Sr4Ti3O10 (I4/mmm) (-0.5% biaxial strain in the (001) plane) was studied in DFT-r2SCAN, where its strain normal to the (001) plane equals 0.333 %.
C15 NbCo2 (Fd-3m) (+2% biaxial strain in the (001) plane) was studied in DFT-HSE06, where its volume equals 13 Å³ per atom. Measurements on unstrained NbCo2 (Fd-3m) find a volume of 12.95 Å³/atom (diffraction).